DFT results

## BaZrB2O6 (R-3)
hybrid DFT (HSE06) results
calculated E_g^dir: 6.16 eV
density: 4.36 g/cc
energy relative to the most stable decomposition products: -25 meV per atom

## Ta2Al2Zn3CaO12 (Pn-3)
hybrid DFT (HSE06) results
calculated E_g^dir: 5.64 eV

## W2InCsO8 (P-3m1)
DFT (r2SCAN) results
calculated E_g^dir: 5.30 eV

## Be2BaO3 (Fddd), without spin polarization
DFT (r2SCAN) results
calculated E_g^dir: 4.59 eV

## Mn3Lu2O6 (P-1)
hybrid DFT (HSE06) results
calculated E_g^dir: 2.89 eV

## Ag2Nb3O7F3 (P21)
hybrid DFT (HSE06) results
calculated E_g^dir: 3.05 eV
calculated E_g (with SOC): 2.96 eV

## ordered Cs0.5Na0.5AlTeS (C2/m)
r2SCAN+rVV10 results
calculated E_g^dir: 2.83 eV

## ZrGd2O5 (Cmcm)
hybrid DFT (HSE06) results
calculated E_g^dir: 5.59 eV

## In8Cs7Sb8As3Te (P2_1)
r2SCAN+rVV10 results
calculated E_g^dir: 1.16 eV

## AuLiF6 (R-3)
hybrid DFT (HSE06) results
calculated E_g^dir: 4.30 eV
calculated E_g (with SOC): 4.28 eV

## HTeO3 (Pna2_1)
hybrid DFT (HSE06) results
calculated E_g^dir: 4.00 eV

## clinoenstatite-type MgGeO3
hybrid DFT (HSE06) results
calculated E_g^dir: 4.73 eV
calculated E_g (with SOC): 4.59 eV
experiment: MgGeO3 (Pbca): optical gap 5.68 eV (polycrystal, 295 K, diffuse reflectance)

## Ge7Se12F4 (P-4)
HSE06+D3 results
calculated E_g^dir: 2.64 eV
calculated E_g (with SOC): 2.47 eV
density: 4.68 g/cc
energy relative to the most stable decomposition products: 18 meV per atom

## Ga3CuSe5 (C222)
hybrid DFT (HSE06) results
calculated E_g^dir: 0.70 eV
calculated E_g (with SOC): 0.61 eV
experiment: Ga3CuSe5 (phase not stated): band gap 1.82 eV

## SnHgAg2TeS3 (Cm)
HSE06+D3 results
calculated E_g^dir: 0.75 eV
calculated E_g (with SOC): 0.73 eV
density: 6.19 g/cc
energy relative to the most stable decomposition products: 54 meV per atom

## Cs7SbTe2 (P2_1/m)
hybrid DFT (HSE06) results
calculated E_g^dir: 1.17 eV
calculated E_g (with SOC): 0.95 eV

## kesterite ZnAg2SiS4
hybrid DFT (HSE06) results
calculated E_g^dir: 3.02 eV
experiment: ZnAg2SiS4 (Pc): optical gap 3.28 eV

## PdAlGe2Ir2Te3 (P21/c)
hybrid DFT (HSE06) results
calculated E_g^dir: 0.23 eV

## TaSc3O7 (Cmcm)
DFT (r2SCAN) results
calculated E_g^dir: 3.65 eV

## GaCsS2-mC64
hybrid DFT (HSE06) results
calculated E_g^dir: 3.76 eV
calculated E_g (with SOC): 3.75 eV

## V4Sn3O16 (C2/m)
hybrid DFT (HSE06) results
calculated E_g^dir: 4.46 eV
calculated E_g (with SOC): 4.35 eV

## almandine (Al2Fe3Si3O12)
hybrid DFT (HSE06) results
calculated E_g^dir: 3.89 eV

## CuIn15O24 (R-3)
hybrid DFT (HSE06) results
calculated E_g^dir: 2.60 eV

## Bi6O8S (R-3)
DFT (r2SCAN) results
calculated E_g^dir: 2.67 eV